GGA-PBEsol run on Sn₄Au₅AgSb₄ [#2] finished: V/N = 23.8 Å3/atom
PET-OMat-S (machine-learned potential) run on Ca₆Eu [#148] finished: heat of formation = 0.02 eV/atom
r²SCAN run on CsMnBr3 [P63/mmc], +1% biaxial strain in the (0001) plane (remark: not the ground state) finished: maximum local spin moment = 4.601 μB, mL (most magnetic element) = 0.013 μB, ΔE vs. the undeformed cell = 0.688 meV atom⁻¹, half-trace of the in-plane stress tensor (compression negative) = 0.321 GPa; vs expt.: unstrained CsMnBr3 (CsNiCl3 type, P63/mmc): ordered moment = 3.5 μB (for Mn, 4.5 K)
r2SCAN+D3(BJ) run on C₁₄H₂₄Si₂ [#12], at 0.5 GPa finished: V/N = 9.1 Å3/atom; vs expt.: C14H24Si2 (C2/m) at ambient pressure: volume = 10.27 Å³/atom (173 K, diffraction)
r2SCAN+rVV10 run on FeZrScGe₂ [#12] finished: V/N = 16.7 Å3/atom
SevenNet-l3i5 (machine-learned potential) run on Al₂Ir₂La [#139] (remark: without LO-TO splitting) finished: highest phonon wavenumber at q = 0 (without LO–TO splitting) = 360 cm-1
B1WC run on BaMgLaTaO6 [F-43m] finished: computed direct band gap = 4.996 eV
r2SCAN+D3(BJ) run on ordered Hf₀.₅Zr₀.₅S₁.₂₅Se₀.₇₅ [#6] finished: computed direct band gap = 0.880 eV
r²SCAN run on ordered LiTaSe₁.₅S₀.₅ [#156] finished: c33 = 122.1 GPa, c44 = 45.39 GPa, Poisson's ratio (Hill) = 0.218, vL (polycrystal) = 4.470 km s⁻¹, vt (polycrystal) = 2.685 km s⁻¹, Debye characteristic temperature from elastic data = 340.5 K
r2SCAN+SOC run on Ru₃YB₂ [#191] finished: heat of formation = -0.51 eV/atom
LDA+U run on MnBa₂O₃ [#164] finished: maximum local spin moment = 4.734 μB
r2SCAN+D4 run on C₈O₄Se₂ [#58] finished: computed band gap = 1.45 eV
r²SCAN run on CdPb₄S₃Se₂ [#160] finished: heat of formation = -0.67 eV/atom
r²SCAN run on Ta₅C₃P₂ [#166] finished: unit cell dimension a = 3.233 Å, unit-cell parameter c = 42.75 Å, density = 12.91 g cm⁻³, mean nearest-neighbour distance = 2.289 Å, smallest first-neighbour distance of phosphorus = 2.538 Å, maximum first-shell P–neighbour separation r_max = 2.551 Å
HSE06+D3(BJ) run on C₁₈H₈N₄O₂ [#12], at 2 GPa (remark: without LO-TO splitting) finished: highest phonon wavenumber at q = 0 (without LO–TO splitting) = 3240 cm-1
rVV10 run on In₂ZnRh₄Fe [#123] finished: computed band gap = 0.00 eV
r²SCAN run on MgSnN2 [R-3m] (remark: doubtful) finished: heat of formation = -0.44 eV/atom
r2SCAN-L run on USi₃ [#221] finished: mean density of states in a window of roughly ±0.2 eV centred on EF = 0.761 states/eV per atom, mean magnitude of the group velocity on the Fermi surface = 4.032 10⁵ m/s
PET-MAD-S 1.6 (machine-learned potential) run on CdLi₂GeSe₃Te [#8] finished: modulus of rigidity (Hill average) = 14.94 GPa, isotropic Young's modulus in the Voigt–Reuss–Hill (VRH) scheme = 39.09 GPa, Poisson's ratio (Hill) = 0.308, vL (polycrystal) = 3.463 km s⁻¹, vt (polycrystal) = 1.824 km s⁻¹, Debye characteristic temperature from elastic data = 204.8 K
evGW@r2SCAN run on ZnBa₃P₂O [#123], at 4.5 GPa finished: computed band gap = 1.26 eV
GGA-PBEsol run on Co2AlInO8 [P-1] finished: mean density of states in a window of roughly ±0.4 eV centred on EF = 0.524 states/eV per atom, spin polarization near EF = -54.45 %, maximum local spin moment = 0.950 μB
TASK run on C₂₀H₁₄S₂ [#14] finished: CBM effective mass = 3.73 m₀
GGA-PBEsol run on Al₅Ni₃Pt₂ [#10], uniaxial [001] strain of -1.2% finished: mean density of states in a window of roughly ±0.2 eV centred on EF = 0.354 states/eV per atom, ΔE vs. the undeformed cell = 0.798 meV atom⁻¹, uniaxial stress σ (positive in tension) = -1.254 GPa
MACE-MPA-0 (machine-learned potential) run on MnCuRbTe₂ [#119], uniaxial [001] strain of +1.2% finished: V/N = 30.0 Å3/atom
DFT-LDA run on Zn₃STe₂ [#1] finished: harmonic mean of the directional hole effective masses = 0.363 m₀
GGA-PBEsol run on Ba4Mg3Zn [P4/mmm] finished: V/N = 37.1 Å3/atom
r²SCAN run on Al₆NiCo [#187] finished: mean density of states in a window of roughly ±0.2 eV centred on EF = 0.302 states/eV per atom
HISS run on C₆H₁₀Cl₄N₄Pt [#2] finished: CBM effective mass = 2.35 m₀
MACE-MPA-0 (machine-learned potential) run on Ni₂Fe₃ [#164] finished: heat of formation = 0.31 eV/atom
CAM-B3LYP run on Al₂CaAs₂ [#166], +3.6% [1-100]/[11-20] shear strain finished: computed direct band gap = 4.058 eV
HSE06+D3 run on C₈H₁₂N₄ [#2], uniaxial [001] strain of +1.2% finished: unit cell dimension a = 5.304 Å, unit cell dimension b = 6.077 Å, unit-cell parameter c = 7.584 Å, density = 1.196 g cm⁻³, mean nearest-neighbour distance = 1.143 Å, smallest first-neighbour distance of carbon = 1.088 Å; vs expt.: C8H12N4 (P-1): a = 5.422, b = 6.157, c = 7.628 Å (183 K, X-ray diffraction, on the paper's own axes)
HSE run on WGeO₄ [#52], +2% biaxial (001) strain at constant perpendicular cell length finished: computed direct band gap = 2.259 eV